Calculated properties

## nickel gallium oxide (Ni₂GaO₄) in Imma
r²SCAN results
cell volume per atom: 9.9 Å³/atom

## ytterbium tungsten carbide (YbW₄C₄) in I4/m
r²SCAN results
cell volume per atom: 12.4 Å³/atom

## LiMgIrSn intermetallic in F4̄3m
r2SCAN+rVV10 results
cell volume per atom: 16.0 Å³/atom

## CuPdAl2O4 in R-3m
r²SCAN results
cell volume per atom: 10.1 Å³/atom

## hafnium ruthenium arsenide (Hf₄Ru₇As₆) in Amm2
r²SCAN results
cell volume per atom: 16.3 Å³/atom

## magnesium molybdenum aluminum boride (MgMoAl₂B₈) in P6/mmm
r²SCAN results
cell volume per atom: 8.7 Å³/atom

## CaHgSiS₄ in Ama2
r2SCAN+rVV10 results
cell volume per atom: 22.3 Å³/atom

## matlockite-type NdOCl
r2SCAN+rVV10 results
cell volume per atom: 18.3 Å³/atom
observed: volume = 18.25 Å³/atom (diffraction)

## manganese platinum oxide (MnPt₃O₄) in Pm3̄n
r2SCAN+U results
cell volume per atom: 12.0 Å³/atom

## Ge2As2S7 in Pba2
r²SCAN results
cell volume per atom: 34.5 Å³/atom

## SrCa₃Sb₄S₈F₄ in P1
r²SCAN results
cell volume per atom: 22.2 Å³/atom

## lithium lanthanum aluminum selenide (Li₂LaAlSe₄) in I4̄2m
r²SCAN results
cell volume per atom: 23.0 Å³/atom

## BaSO3 in R3m
r²SCAN results
cell volume per atom: 16.9 Å³/atom

## magnesium mercury cadmium sulfide (Mg₄HgCd₄S₉) in P3m1
r²SCAN results
cell volume per atom: 24.3 Å³/atom

## InSiPS in P6₃mc
r2SCAN+rVV10 results
cell volume per atom: 23.3 Å³/atom

## tin phosphide (Sn₄P₃) in R3̄m
GGA-PBEsol results
cell volume per atom: 22.6 Å³/atom

## La₂MgBi intermetallic in Fm3̄m
r²SCAN results
cell volume per atom: 31.9 Å³/atom

## MgSc2O4 in Fd-3m
HSE results
cell volume per atom: 11.9 Å³/atom

## AuSb₄Te₇ in P3̄m1
r2SCAN+D4 results
cell volume per atom: 31.2 Å³/atom

## CsPrZnSeS₂ in Pnma
r2SCAN+rVV10 results
cell volume per atom: 30.4 Å³/atom

## Sc₂AsSe in I4₁/amd
r²SCAN results
cell volume per atom: 20.5 Å³/atom

## PbSn₂TeSe₂ in Pnma
r2SCAN+rVV10 results
cell volume per atom: 29.4 Å³/atom

## Li₂Ge₂TeSe₂ in R3̄m
r2SCAN+rVV10 results
cell volume per atom: 21.6 Å³/atom

## Ta₃Ru₂ intermetallic in R3̄m
r²SCAN results
cell volume per atom: 16.1 Å³/atom

## thallium gallium aluminum arsenide (TlGaAl₂As₄) in P4̄2₁m
r2SCAN+rVV10 results
cell volume per atom: 24.4 Å³/atom

## Sr8LaY7Te4S12 in R3m
GGA-PBEsol results
cell volume per atom: 25.1 Å³/atom

## Sc2Hf3N4 in P-3m1
r²SCAN results
cell volume per atom: 12.8 Å³/atom

## strontium palladium oxide (Sr₃PdO₄) in Pbam
r²SCAN results
cell volume per atom: 16.5 Å³/atom

## Cu₂CdSnSe₂S₂ in C2
r²SCAN results
cell volume per atom: 22.8 Å³/atom

## AlMoO3 in P21/m
r2SCAN+U results
cell volume per atom: 11.9 Å³/atom

## CuSbS2 in C2/c
r2SCAN+rVV10 results
cell volume per atom: 20.8 Å³/atom
observed: CuSbS2 (Pnma): volume = 20.69 Å³/atom (diffraction)

## protactinium nickel carbide (PaNiC₂) in P4/nmm
r²SCAN results
cell volume per atom: 11.6 Å³/atom